## Na3LiAl4O8 (C2), neutral Na vacancy (site 2 of 2), 32-atom cell
PBE+D4 results
calculated largest E_g near the Fermi energy: 4.068 eV
calculated E_gap (HOMO-LUMO): 0.000 eV

## Mg4TeO7 (F-43m, No. 216), aluminum at the magnesium position, on 1 of 8 sublattice sites
HSE06 hybrid DFT results
remark: doubtful
calculated largest E_g near the Fermi energy: 1.321 eV
M_tot per cell: 0.250 Bohr magnetons
maximum local spin moment: 0.055 Bohr magnetons

## In2Ga4Se3S3 (Cm), Si substituting for Ga (next to 1 In, 2 S and 1 Se), 8.33% Si
r2SCAN+rVV10 results
calculated largest E_g near the Fermi energy: 1.143 eV
calculated E_gap (HOMO-LUMO): 0.000 eV

## half-Heusler ScNiSb, silver at the nickel position, 12.5% Ag doping
PBE0 results
calculated largest E_g near the Fermi energy: 0.226 eV
calculated E_gap (HOMO-LUMO): 0.000 eV
measured: undoped ScNiSb (F-43m): band gap = 0.38 eV (Arrhenius fit of resistivity)

## Mg2CdZnO4 (P4/mmm, No. 123), neutral oxygen-site vacancy (next to 2 Cd and 4 Mg), cell size N_atoms = 32
r2SCAN meta-GGA results
calculated largest E_g near the Fermi energy: 1.740 eV
calculated E_gap (HOMO-LUMO): 1.740 eV

## monoclinic WO3 (P21/c, No. 14)
rev-vdW-DF2 results
calculated largest E_g near the Fermi energy: 1.149 eV
calculated E_gap (HOMO-LUMO): 1.149 eV
measured: band gap = 2.6 eV (n-type)

## ordered Si0.5Ge0.5 (Cm, No. 8), neutral silicon-site vacancy (site 2 of 6), cell size N_atoms = 36
mBJ results
calculated largest E_g near the Fermi energy: 0.486 eV
calculated E_gap (HOMO-LUMO): 0.000 eV
measured: Si0.5Ge0.5 (alloy, amorphous): optical gap = 1.43 eV (film, hydrogenated a-Si,Ge:H, about 50 at.% Ge, magnetron sputtered, Tauc plot)

## WMo3S3Te5 (P1, No. 1), chlorine at the sulfur position (site 3 of 3), on 1 of 6 sublattice sites
rVV10 results
remark: doubtful: it relaxed to a cell whose proportions differ from the given one's by over 8%
calculated largest E_g near the Fermi energy: 0.218 eV
calculated E_gap (HOMO-LUMO): 0.000 eV

## ordered Ga0.2Al0.8As (Cm, No. 8), cadmium at the aluminum position (site 1 of 4), 8.33% Cd doping
r2SCAN meta-GGA results
calculated largest E_g near the Fermi energy: 1.720 eV
calculated E_gap (HOMO-LUMO): 0.000 eV

## zinc-blende GaP, neutral oxygen at an interstitial site, cell size N_atoms = 32
GGA-PBEsol results
calculated largest E_g near the Fermi energy: 1.279 eV
calculated E_gap (HOMO-LUMO): 1.279 eV
measured: undoped GaP (cubic, F-43m): band gap = 2.26 eV (300 K)

## willemite-II Si3N4 (I-43d, No. 220)
HSE06 hybrid DFT results
calculated largest E_g near the Fermi energy: 5.527 eV
calculated E_gap (HOMO-LUMO): 5.527 eV
measured: Si3N4 (amorphous): band gap = 5.0 eV (stoichiometric)

## ordered Hf0.75Zr0.25O2 (Amm2, No. 38), lanthanum at the hafnium position (site 2 of 2), on 1 of 6 sublattice sites
HSEsol results
calculated largest E_g near the Fermi energy: 4.270 eV
calculated E_gap (HOMO-LUMO): 1.155 eV
M_tot per cell: 1 Bohr magnetons
maximum local spin moment: 0.520 Bohr magnetons